Calculated properties

## RbYSSe in R3m, #160
r2SCAN results
calculated Eg^dir: 3.180 eV

## 2H-silicon carbide in P6_3mc, #186, -1.5% uniaxial strain along [0001]
TASK results
calculated Eg^dir: 4.969 eV
measured: unstrained SiC (cubic, F-43m): smallest direct gap 6.0 eV (300 K)

## W2Mo2Te5Se3 in Pm
M06-SX results
calculated Eg^dir: 1.328 eV

## In3AlP3Sb in Pmm2, #25, +3% biaxial strain in the (100) plane
r2SCAN50 results
calculated Eg^dir: 2.963 eV
strain energy: 21.43 meV per atom
average of the two in-plane principal stresses (tension taken as positive): 4.342 GPa

## AgZnAsO4 in I-4, #82
PBEsol+D3(BJ)+U results
calculated Eg^dir: 1.559 eV

## Rb2SnCd2Te4 in C2/m, #12
HSE06 results
calculated Eg^dir: 1.757 eV

## YScInN3 in P3m1, #156, -0.75% biaxial strain in the (10-10) plane
HSE06 results
calculated Eg^dir: 3.118 eV

## ordered Cs0.5K2.5Bi in P3m1, #156
HSE06 results
calculated Eg^dir: 0.500 eV

## ZrS2 in R-3m
GW (G0W0 from r2SCAN) results
calculated Eg^dir: 2.565 eV

## ordered Cs0.6Li0.4Br in Imm2, #44
r2SCANh+SOC results
calculated Eg^dir: 5.597 eV

## OF2 in I41/amd, at 2 GPa
DD-r2SCANH results
calculated Eg^dir: 11.24 eV

## InScO3 in R32, #155
LDA results
calculated Eg^dir: 3.072 eV

## sphalerite zinc telluride, -2.4% uniaxial strain along [110]
r2SCAN results
calculated Eg^dir: 1.722 eV
measured: unstrained ZnTe (F-43m): band gap 2.3 eV (bulk)

## zincblende boron phosphide, +2% uniaxial strain along [110], other dimensions held
r2SCAN+D3(BJ)-ATM results
calculated Eg^dir: 3.378 eV
measured: BP (F-43m): smallest direct gap 4.25 eV (film, photo- and electroreflectance)

## Al3GaSb2Bi2 in Fmm2, -3% uniaxial strain along [010]
CAM-B3LYP+SOC results
calculated Eg^dir: 2.408 eV
strain energy: 7.901 meV per atom
uniaxial stress σ (positive in tension): -2.810 GPa

## K2SbBr5 in C2
HSEsol results
calculated Eg^dir: 2.490 eV

## MgY4Se7 in Cm, #8, +3% uniaxial strain along [010]
DD-RSH-CAM results
calculated Eg^dir: 2.263 eV

## ordered InP0.6Sb0.4 in I-4m2, #119
HSEsol results
calculated Eg^dir: 0.411 eV

## Ca4OS3 in Pmn21
PBE0 results
calculated Eg^dir: 4.582 eV

## Janus SnSSe in P3m1, +2% uniaxial strain along [11-20]
HSE06+D3(BJ) results
calculated Eg^dir: 2.106 eV

## hexagonal GeSb4Te7 in P-3m1, +2.4% uniaxial strain along [1-100], other dimensions held
r2SCAN+rVV10 results
calculated Eg^dir: 0.302 eV

## ordered Mo0.75W0.25O3 in P1, #1, -1.5% biaxial strain in the (001) plane
HSE06 results
calculated Eg^dir: 2.901 eV
strain energy: 1.354 meV per atom
average of the two in-plane principal stresses (tension taken as positive): -1.037 GPa

## Li2SiN2 in I4/mmm, #139
B3PW91 results
calculated Eg^dir: 3.159 eV

## InAl3P4 in P-4m2, at 1 GPa
GW (G0W0 from HSE06) results
calculated Eg^dir: 2.579 eV